AlYSc$_{2}$N$_{4}$ (space group P4mm) by HLE17 → direction-averaged hole mass m$_{h}$ (harmonic mean) 0.464 m_e
C40 titanium disilicide, -2% biaxial strain parallel to (10$\bar{1}$0) by MS-B86bl → density of states within about 0.2 eV of the Fermi energy 0.376 states/eV per atom
Cr2TaMoC4 (space group Pmm2), -0.75% uniaxial strain along [010] by MACE-MPA-0 (machine-learned potential) → volume 9.7 Å3/atom
TiMoTaSe6 (space group P3m1) by r2SCAN+rVV10 → bulk modulus B$_{0}$ 42 GPa
C2Cl4N3P (space group Cmcm), -0.75% biaxial strain in the (010) plane by r2SCAN+D4 → strain energy per atom 0.133 meV atom⁻¹, avg. in-plane stress (+ = tension) -0.168 GPa
PtLuC$_{2}$ (space group P4/nmm) by PBEsol → lowest optical phonon frequency at Γ (imaginary shown as negative) -137.0 cm⁻¹
HfNa$_{2}$Cs$_{2}$S$_{4}$ (space group C222) by r²SCAN → average electron effective mass 0.53 m_e
CsRbK2Pt2Te4 (space group C2), -1% biaxial strain in the (010) plane by r²SCAN → strain energy per atom 1.518 meV atom⁻¹, avg. in-plane stress (+ = tension) -0.701 GPa
AlIn$_{2}$Sc$_{2}$N$_{5}$ (space group R$\bar{3}$m), ordering with R$\bar{3}$m symmetry, 0% of pairs unlike by r²SCAN → volume 11.3 Å3/atom
HgBrI (space group Cmc2$_{1}$), under 1 GPa by HSE06+D3 → photon energy at which the absorption coefficient reaches 10 μm⁻¹ 3.798 eV, reflectance at 589 nm 14.56 %, n(589 nm) 2.234, optical constant k at λ = 589 nm 0.000, n(193 nm) 2.372, optical constant k at λ = 193 nm 1.734
Y4Pt3Ga (space group Pmm2), +2% biaxial strain in the (001) plane, other dimensions held by HSE06 → density of states within about 0.2 eV of the Fermi energy 0.576 states/eV per atom, strain energy per atom 11.18 meV atom⁻¹, avg. in-plane stress (+ = tension) 3.725 GPa
Ni$_{9}$FeTi$_{2}$ (space group P4/mmm) by PBEsol → lattice parameter a 3.541 Å, unit-cell parameter c 10.58 Å, theoretical density 8.507 g/cc, nearest-neighbor distance averaged over all atoms 2.486 Å
Pd$_{2}$Co$_{5}$ (space group C2/m), in the unit cell of Co$_{5}$Ni$_{2}$ by N12 → net magnetization 1.21 μ_B/atom
Cu$_{2}$MgSiSe$_{4}$ (space group I$\bar{4}$2m) by PBEsol → average electron effective mass 0.11 m_e
In$_{4}$Ta$_{2}$Sc (space group I4/mmm) by HSE06 (remark: without LO-TO splitting) → highest phonon wavenumber at q = 0 (without LO–TO splitting) 208 cm⁻¹
Zn$_{17}$Y$_{2}$ (space group R$\bar{3}$m), +2.4% biaxial strain parallel to (0001), zero out-of-plane strain by BEEF-vdW → density of states within about 0.4 eV of the Fermi energy 0.285 states/eV per atom, strain energy per atom 9.500 meV atom⁻¹, avg. in-plane stress (+ = tension) 3.897 GPa
YbRbSe$_{2}$ (space group R$\bar{3}$m), -1% biaxial strain parallel to (0001) by mBJ (remark: 4f levels left out) → calculated E$_{g}$^dir 3.812 eV
TiWTa$_{2}$Se$_{8}$ (space group P$\bar{6}$m2) by r2SCAN+D3(BJ) → formation energy -0.89 eV per atom
Al$_{5}$Cu$_{2}$NiPt$_{2}$ (space group Cm) by r²SCAN → theoretical density 8.241 g/cc, nearest-neighbor distance averaged over all atoms 2.452 Å, lattice parameter a 12.09 Å, lattice parameter b 4.116 Å, unit-cell parameter c 6.899 Å, ∠(a, c) of the conventional cell 123.4 degrees
Hf3SiO (space group Cmcm), at 1.5 GPa by r²SCAN → largest Si–ligand distance in the first coordination shell 2.778 Å, ΔV/V -0.835 %
C$_{7}$H$_{3}$ClN$_{2}$O$_{2}$ (space group P$\bar{1}$), under 6 GPa by r2SCAN+D3(BJ)-ATM (remark: doubtful) → direction-averaged hole mass m$_{h}$ (harmonic mean) 3.278 m_e
GaAlNb$_{6}$ (space group Amm2) by PBEsol → density of states within about 0.2 eV of the Fermi energy 0.602 states/eV per atom
B-tantalum pentoxide (space group C2/c), uniaxial strain ∥ [100]: -3% by HSE06 → volume 11.9 Å3/atom; vs lab value: unstrained Ta2O5 (Pmmm): volume = 12.73 Å³/atom (diffraction)
InCo$_{3}$Fe$_{2}$ (space group C2/m) by PBEsol → theoretical density 9.146 g/cc, nearest-neighbor distance averaged over all atoms 2.423 Å, lattice parameter a 8.459 Å, lattice parameter b 3.861 Å, unit-cell parameter c 5.062 Å, ∠(a, c) of the conventional cell 117.7 degrees